(0001) Hf$_2$SnN MAX phase surface by the study of adsorption in HSE06+D4 (starting from r2SCAN's structures) => H* adsorption energy ΔE$_{ads}$ (hybrid DFT, HSE06+D4) -1.58 eV, N* adsorption energy ΔE$_{ads}$ (hybrid DFT, HSE06+D4) -3.22 eV, E$_{ads}$(H) − E$_{ads}$(N) (HSE06+D4) 1.65 eV
rhombohedral LiDyTe$_2$ (R$\bar{3}$m, rhombohedral), H in an interstitial position by r2SCAN+rVV10, against HSE06's band edges (remark: 4f levels left out) => donor CTL below the CB minimum 0.88 eV, acceptor energy level E$_A$ measured from the top of the valence band 0.65 eV, trap depth of the deepest defect level, relative to the nearest band edge 0.65 eV
SrMgPd (Pnma), (001) surface by r²SCAN => surface formation energy 0.75 J m⁻²
NiAs-type MgTe (P6$_3$/mmc, hexagonal) by r2SCAN+rVV10 => D$_{calc}$ 4.85 g/cm3, cohesive energy (E$_{coh}$) 3.17 eV atom⁻¹; vs lab value: MgTe (phase not stated): cohesive energy = 2.86 eV per atom (four-coordinate structure); MgTe (wurtzite, P63mc): density = 3.86 g/cm³ (calculated density)
BaPa2O6 (P-31m) by r²SCAN => clamped-ion permittivity ε$_∞$ computed with the r2SCAN functional 3.72
(001) tetragonal TaNi$_5$Be$_2$ surface (P4/nmm, tetragonal), no spin by r²SCAN => surface formation energy 2.68 J m⁻²
Ba4SiTe2 (I-42d), (001) surface by r²SCAN => surface formation energy 0.48 J m⁻²
(10$\bar{1}$0) trigonal Pm$_2$Cd$_3$F$_{12}$ surface (P$\bar{3}$, trigonal) by r2SCAN+rVV10 => surface formation energy 0.85 J m⁻²
Zr4SeS7 (P3m1) by r²SCAN => magnetic moment 0.00 Bohr magnetons per atom
Ca7Cu8ZnO16 (P4mm), (102) surface by r²SCAN => surface formation energy 1.09 J m⁻²
orthorhombic LiCl·H$_2$O (Pmma, orthorhombic) by HSE => calculated VBM–CBM gap 6.93 eV
tetragonal TaC (I4/mmm, tetragonal) by r²SCAN => volume 11.5 Å³ per atom; vs lab value: TaC (Fm-3m): volume = 11.04 Å³/atom (diffraction)